We ran PET-OMat-S (machine-learned potential) on monoclinic NiIrTi2Si4 (Pm, monoclinic) and found that its volume is 14 Å³/atom.
When Mo (Fm-3m) is calculated with DFT-LDA, the volume is 15 Å³/atom. Experimentally, Mo (Im-3m) has a volume of 15.59 Å³/atom (diffraction).
We ran r²SCAN on hexagonal Ni2AsBr (P-6m2, hexagonal) (pressure: 10 GPa) (remark: doubtful: it relaxed to a cell whose proportions differ from the given one's by over 8%) and found that its volume is 15 Å³/atom.
When monoclinic LuY2LaO6 (Cm, monoclinic) is calculated with MACE-MPA-0+D3(BJ) (machine-learned potential), the volume is 14 Å³/atom.
When rhombohedral Ga2PI (R3m, rhombohedral) is calculated with rev-vdW-DF2, the volume is 28 Å³/atom.
When K4Cl3Br (Pmmm) (-2.4% biaxial strain in the (010) plane) is calculated with DFT-LDA, the volume is 24 Å³/atom.
When trigonal AuBSe2 (P3m1, trigonal) ((0001) biaxial strain, ε = -4.5%) is calculated with PBE+D3(BJ), the volume is 18 Å³/atom.
We ran r²SCAN on trigonal Cd3SeTe2 (P3m1, trigonal) (under uniaxial strain of +2% in the [0001] direction) and found that its volume is 33 Å³/atom.
When tetragonal TiSrO3 (P4mm, tetragonal) (pressure: 20 GPa) is calculated with LAK, the volume is 11 Å³/atom. Measurements on TiSrO3 (Pm-3m) at ambient pressure find a volume of 11.91 Å³/atom (diffraction).
We ran r²SCAN on orthorhombic LaSO (Cmce, orthorhombic) and found that its volume is 20 Å³/atom. As measured, LaSO (Cmce) has a volume of 19.43 Å³/atom (diffraction).
When tetragonal ordered InAs0.6Sb0.4 (I-4m2, tetragonal) ((001) biaxial strain, ε = -2.4%) is calculated with MACE-MPA-0 (machine-learned potential), the volume is 32 Å³/atom.
We ran GGA-PBE on V3Te4 (P63/m) and found that its volume is 23 Å³/atom. Experimentally, V3Te4 (C2/m) has a volume of 22.29 Å³/atom (diffraction).
We ran PBE+U on orthorhombic Fe2BiGdO6 (Pmc21, orthorhombic) and found that its volume is 12 Å³/atom.
We ran GFN1-xTB (tight binding) on trigonal Si3Ge2Sn (P3m1, trigonal) and found that its volume is 24 Å³/atom.
When monoclinic TiSiO4 (C2/m, monoclinic) is calculated with r²SCAN, the volume is 10 Å³/atom.
We ran GGA-PBEsol on GeSi3O8 (Fmm2) (at 12 GPa) and found that its volume is 17 Å³/atom.